We ran DFT (PBEsol) on AlFe6SbN2 (I-42m) (constrained to the Fe6AlAsN2 lattice) (remark: doubtful: the cell's symmetry or starting geometry may have kept it from a lower structure) and found that its density of states N(E) averaged over approximately EF ± 0.2 eV is 0.747 states/eV per atom, its spin polarisation near the Fermi level is 20.69 % and its maximum local spin moment is 0.664 μ_B. We ran r2SCAN meta-GGA on rhombohedral NiLaO3 and found that its density of states N(E) averaged over approximately EF ± 0.2 eV is 0.301 states/eV per atom. When Al3Nb2Sc2 (P6/mmm) is calculated with DFT (PBE), the density of states N(E) averaged over approximately EF ± 0.2 eV is 0.637 states/eV per atom. When Hf2Pb3C3Sn2 (R3m) is calculated with r2SCAN meta-GGA, the density of states N(E) averaged over approximately EF ± 0.2 eV is 0.448 states/eV per atom. When B2 RuTi (Pm-3m) is calculated with DFT-LDA, the density of states N(E) averaged over approximately EF ± 0.2 eV is 0.266 states/eV per atom and the mean magnitude of the group velocity on the Fermi surface is 7.029 10⁵ m/s. When PtIrSi2 (P2_1/m) (-1% (010) biaxial strain) is calculated with DFT-LDA, the density of states N(E) averaged over approximately EF ± 0.2 eV is 0.136 states/eV per atom, the energy relative to the unstrained structure is 3.413 meV/atom and the average in-plane stress (tensile positive) is -3.919 GPa. When MnCuAs (Pmm2) (+1% (001) biaxial strain) is calculated with DFT (PBE), the density of states N(E) averaged over approximately EF ± 0.2 eV is 0.616 states/eV per atom, the spin polarisation near the Fermi level is 11.71 % and the maximum local spin moment is 3.198 μ_B. In experiments on MnCuAs (Pnma), the ordered moment is 4.3 μB (for Mn, give or take 0.2, at 6 K, by neutron diffraction, on a single crystal of Cu₀.₉₈Mn₀.₉₆As). When Nb4AsP3 (C2) (+2.4% biaxial strain in the (001) plane) is calculated with revTPSS, the density of states N(E) averaged over approximately EF ± 0.2 eV is 0.149 states/eV per atom. We ran PBE+SOC on Si5C3Ge2 (I-4m2) (+0.8% (001) biaxial strain) and found that its density of states N(E) averaged over approximately EF ± 0.2 eV is 0.196 states/eV per atom. When HfTa2Ge6 (C222) (-3% biaxial strain in the (100) plane, other dimensions held) is calculated with SCAN, the density of states N(E) averaged over approximately EF ± 0.2 eV is 0.225 states/eV per atom. When Si2CGe (Pmn21) is calculated with PBE+D3(BJ), the density of states N(E) averaged over approximately EF ± 0.2 eV is 0.127 states/eV per atom. When InBAsSb (Pmm2) (pressurized to 1.5 GPa) is calculated with LAK, the density of states N(E) averaged over approximately EF ± 0.2 eV is 0.359 states/eV per atom and the mean magnitude of the group velocity on the Fermi surface is 7.173 10⁵ m/s. We ran optB86b-vdW on Pd2LaSi (R-3m) and found that its density of states N(E) averaged over approximately EF ± 0.2 eV is 0.519 states/eV per atom and its mean magnitude of the group velocity on the Fermi surface is 5.712 10⁵ m/s. We ran SCAN on NaSb (P4/mmm) (remark: doubtful) and found that its density of states N(E) averaged over approximately EF ± 0.2 eV is 0.292 states/eV per atom. When a 2D sheet of WTaS4 (uniaxially strained by +3% along a shortest lattice vector) is calculated with PW91, the density of states N(E) averaged over approximately EF ± 0.2 eV is 0.390 states/eV per atom. When Ta3NiC4 (Immm) is calculated with LAK, the density of states N(E) averaged over approximately EF ± 0.2 eV is 0.368 states/eV per atom. We ran LAK on ReSnSSe3 (P3m1) and found that its density of states N(E) averaged over approximately EF ± 0.2 eV is 0.386 states/eV per atom. We ran r2SCAN+rVV10 on Ag3BO3 (R32) (remark: doubtful: the average over energy may be far from the value at the Fermi level itself, and can even change the other way) and found that its density of states N(E) averaged over approximately EF ± 0.2 eV is 0.206 states/eV per atom. When ordered NiGe0.25Si0.75 (Pm) (-1.5% (001) biaxial strain) is calculated with DFT (PBEsol), the density of states N(E) averaged over approximately EF ± 0.2 eV is 0.289 states/eV per atom. We ran SCAN on Ga2Pt (Fm-3m) (constrained to the PtSn2 lattice) and found that its density of states N(E) averaged over approximately EF ± 0.2 eV is 0.470 states/eV per atom and its mean magnitude of the group velocity on the Fermi surface is 8.235 10⁵ m/s. When ZnTiIr2 (Fm-3m) (-0.8% biaxial strain in the (111) plane) is calculated with DFT (PBE) (remark: doubtful), the density of states N(E) averaged over approximately EF ± 0.2 eV is 0.103 states/eV per atom. When PtNiGe2 (Pmc21) (-2% uniaxial strain along [001]) is calculated with DFT (PBEsol), the density of states N(E) averaged over approximately EF ± 0.2 eV is 0.319 states/eV per atom. When ordered In0.5Al0.5Sb (Amm2) is calculated with PBE+D3, the density of states N(E) averaged over approximately EF ± 0.2 eV is 0.458 states/eV per atom and the mean magnitude of the group velocity on the Fermi surface is 7.210 10⁵ m/s. We ran r2SCAN meta-GGA on B3 HfN and found that its density of states N(E) averaged over approximately EF ± 0.2 eV is 0.300 states/eV per atom and its mean magnitude of the group velocity on the Fermi surface is 7.706 10⁵ m/s.